Simulation summary

Formula	Space group	Method	Formation energy [eV/atom]	measured
orthorhombic Na2ZnSn2S6	Fdd2	HSE06+D3	-0.83	-
C40 TaSi2	P6422	PBE+D3	-0.60	formation enthalpy -119.2 kJ/mol (hexagonal)
monoclinic zinc diarsenide	-	PBEsol	-0.11	formation enthalpy -73.61 kJ/mol (emf of a molten-salt cell)
Pb2V2O5(SeO3)2	P-1	r²SCAN, corrected for spin-orbit coupling	-1.65	-
monoclinic rubidium tetrachloroaurate	C2/c	PBE	-0.98	formation enthalpy -614 kJ/mol (isoperibol solution calorimetry)
δ′-LiAl3	Pm-3m	rev-vdW-DF2	-0.12	-
B20 FeGe	P213	MS2	-0.14	-
monoclinic europium(III) phosphate	-	vdW-DF3-opt2	-2.90	formation enthalpy -1870 kJ/mol (powder, 298 K, oxide melt solution calorimetry)
cubic potassium fluoride	Fm-3m	BEEF-vdW	-2.87	formation enthalpy -568.7 kJ/mol (298 K, thermochemical table)
cuprostibite (dicopper antimonide)	-	BEEF-vdW, with its ensemble's spread	0.04	formation enthalpy -12.6 kJ/mol (298 K)
zinc-blende beryllium telluride	-	vdW-DF-cx	-0.37	-
LaTi2Al20	Fd-3m	HSEsol	-0.29	-